First-principles data

[r2SCAN-L] ZrTiNi₂Ge₄ (space group P4mm, No. 99), at 10 GPa: density of states within about 0.2 eV of the Fermi energy = 0.675 states/eV per atom
[WC] FeAu (space group P4/nmm, No. 129): density of states within about 0.2 eV of the Fermi energy = 0.700 states/eV per atom, ⟨vF⟩ = 4.173 10⁵ m/s, degree of spin polarisation around EF = -51.48 %, largest local spin magnetic moment μ_spin = 2.595 μB [experimental value: FeAu (P4/mmm): ordered moment = 2.5 μB (film, for Fe)]
[MVS] ZrTiCo₂Cu₂In₂ (space group P4̄m2, No. 115), +1.6% biaxial strain in the (110) plane: density of states within about 0.2 eV of the Fermi energy = 0.904 states/eV per atom
[SCAN+rVV10] TaNb₃C₄ (space group Pm3̄m, No. 221): density of states within about 0.2 eV of the Fermi energy = 0.343 states/eV per atom